Calculated properties

crystal	symmetry	case	theory	remark	volume [Å³ per atom]	measured
NbPt	#166	-	DFT (PBEsol)	-	16.0	-
LuHBrI	P-3m1	P-3m1 order with 15% unlike pairs	rev-vdW-DF2	-	23.0	-
Sr2AlNbO6	#225	-	PET-OMAD-S (machine-learned potential)	-	11.7	-
CdS	P3m1	-	DFT (r2SCAN)	-	25.5	CdS (F-43m): volume = 24.81 Å³/atom (diffraction)
V3FeAl2C2	P3m1	-	PET-OMat-S (machine-learned potential)	-	11.7	-
FePtPdCo	#119	-	SOGGA	-	12.9	-
Sc4PtNi2Al	#166	-	r2SCAN+rVV10	-	17.0	-
Sc2Ga3	#71	+1.5% (100) biaxial strain	PET-OMAD-S (machine-learned potential)	-	18.6	-
NbPt5Cu2	#139	-	DFT (PBEsol)	-	14.3	-
Fe2Al3	#164	-	DFT (PBEsol)	not the ground state	14.1	-
Ba3Al2In4	#12	-	HISS	-	32.2	-
Sn3As4	#215	at 2 GPa	DFT (r2SCAN)	-	27.0	-
ZnCu2Ag	#123	-	PET-OMat-S (machine-learned potential)	-	13.9	-
K2CdSiTe4	#121	I-42m-ordered, unlike-pair fraction 33%	DFT (r2SCAN)	-	33.2	-
PdPtB	#10	+0.75% (001) biaxial strain	hybrid DFT (HSE06)	-	12.8	-
ZrSnPtSe6	#146	at 1 GPa	rev-vdW-DF2	-	24.0	-
In3Sb2As	I4/mmm	-0.8% uniaxial strain along [110]	PET-OMat-S (machine-learned potential)	-	27.2	-
Cu2ZnSnO4	#2	C2/m configuration	hybrid DFT (HSE06)	-	12.6	-
CsMnFeO6	#162	-	DFT (r2SCAN)	not the ground state	15.4	-
HfNbSnS6	Cm	-	r2SCAN+D3(BJ)	-	21.7	-
K2Ga3	#139	-	PET-OMat-S (machine-learned potential)	-	28.8	-
RhNiCu3Al5	#99	+2% (100) biaxial strain	DFT (PBEsol)	-	12.8	-
Mo2NbPtSe8	P2/m	at 2 GPa	rev-vdW-DF2	-	20.4	-
Ti3V2N4	#12	at 4 GPa	PET-OMAD-S (machine-learned potential)	-	9.6	-